At the GGA-PBEsol level, orthorhombic FeCo2NiB2 [Fmm2, No. 42] (biaxial ε_∥ = -3%, (100) plane) shows a lattice constant a of 4.309 Å, a lattice constant b of 6.839 Å, a lattice constant c of 6.741 Å, a density of 8.492 g/cm³, a mean distance to the nearest neighbour of 2.076 Å and a shortest distance from B to its first shell of neighbours of 2.069 Å.

At the PBE0@PBE level, monoclinic GaAlB2N4 [Cm, No. 8] (-1.5% [001] uniaxial strain) shows a theoretical smallest direct gap of 6.151 eV.

According to HSEsol, a sheet of SnPtS2Se2 (isotropic in-plane strain of -1.2%) has a theoretical smallest direct gap of 2.057 eV.

At the LDA level, tetragonal Zn4GeSi3N8 [P-4, No. 81] (biaxial ε_∥ = +1.6%, (110) plane) shows a mean electron mass of 0.30 electron masses.

At the optB88-vdW level, h-boron nitride (+2% [0001] uniaxial strain) shows a mean electron mass of 0.53 electron masses.

At the GGA-PBE level, ZrWO5 [Pmm2] (at 10 GPa) (remark: doubtful) shows a hole mass (harmonic mean over directions) of 1.222 m_e.

At the r²SCAN level, monoclinic CoPtNi2Si4 [Pm, No. 6] (biaxial ε_∥ = -1%, (001) plane) shows a lattice constant a of 5.135 Å, a lattice constant b of 3.350 Å, a lattice constant c of 5.789 Å, a density of 8.068 g/cm³, a mean distance to the nearest neighbour of 2.280 Å and a shortest distance from Si to its first shell of neighbours of 2.213 Å.

At the GGA-PBE level, cubic CuLi2Sn [Fm-3m, No. 225] shows a theoretical band gap of 0.00 eV.

At the GGA-PBE level, monoclinic Co5PdNi [Cm, No. 8] (biaxial ε_∥ = +2%, (001) plane) shows a lattice constant a of 8.597 Å, a lattice constant b of 2.605 Å, a lattice constant c of 7.389 Å, a density of 9.251 g/cm³, a mean distance to the nearest neighbour of 2.466 Å and a shortest distance from Pd to its first shell of neighbours of 2.585 Å.

According to r²SCAN, wurtzite indium monoantimonide [P63mc, No. 186] (+0.75% [1-100] uniaxial strain) has an energy relative to the unstrained cell of 0.364 meV/atom and a uniaxial stress, positive in tension of 0.439 GPa.

According to MACE-MPA-0 (machine-learned potential), K2InGaSe4 [I-42m] has a bulk modulus of 18 GPa.

At the MACE-MPA-0+D3(BJ) (machine-learned potential) level, orthorhombic WMoS3Te [Imm2, No. 44] (biaxial ε_∥ = -0.75%, (010) plane) shows a volume of 19.3 Å³ per atom.

According to GGA-PBEsol, rhombohedral ZnBiF6 [R-3, No. 148] has a volume of 16.2 Å³ per atom.

At the GGA-PBEsol level, ZrMoN2 [P-6m2] shows a lowest optical phonon at the zone centre (negative if imaginary) of 177.0 cm⁻¹.

According to GGA-PBE, a sheet of Sb2Se2Te (remark: without LO-TO splitting) has a top optical phonon of 190 cm⁻¹.

According to GW (G0W0 from PBE), cubic ordered Ga0.25Al0.75N [P-43m, No. 215] has a theoretical band gap of 4.75 eV. Experimentally, Ga0.25Al0.75N (alloy, wurtzite, P63mc) has a band gap of 5.25 eV (film, 300 K, deep-UV photoluminescence).

According to WC, tetragonal ordered CdS0.5Te0.5 [P-4m2, No. 115] (remark: without LO-TO splitting) has a top optical phonon of 236 cm⁻¹.

At the LDA level, Ti2CO [R-3m] (-2% biaxial strain in the (11-20) plane) shows a theoretical band gap of 0.00 eV.

According to GGA-PBEsol, orthorhombic SnWO5 [Pmm2, No. 25] has a lattice constant a of 3.764 Å, a lattice constant b of 7.426 Å, a lattice constant c of 6.395 Å, a density of 7.107 g/cm³ and a mean distance to the nearest neighbour of 1.911 Å.

At the SevenNet-0 (machine-learned potential) level, delta-tungsten mononitride [P-6m2, No. 187] (+1.6% uniaxial deformation along [1-100], cell otherwise fixed) shows an energy relative to the unstrained cell of 4.272 meV/atom and a uniaxial stress, positive in tension of 8.106 GPa.

At the r2SCAN+rVV10 level, Ag2CoPb [Fm-3m] (remark: not the ground state) shows a density of states within about 0.2 eV of the Fermi level of 0.288 states/eV per atom, a mean Fermi velocity of 8.383 10⁵ m/s, a spin polarisation near the Fermi level of -16.84 % and a largest spin moment on one atom of 1.985 μB.

At the SevenNet-0 (machine-learned potential) level, orthorhombic H2MnFeO4 [Pmc21, No. 26] (at 6 GPa) shows a volume of 8.4 Å³ per atom.

According to PET-OMat-S (machine-learned potential), orthorhombic TaSiCSn [Pmm2, No. 25] has a lowest optical phonon at the zone centre (negative if imaginary) of 65.36 cm⁻¹.

According to r²SCAN, tetragonal ordered HgS0.5Se0.5 [P-4m2, No. 115] (+0.5% [001] uniaxial strain) has a volume of 27.9 Å³ per atom.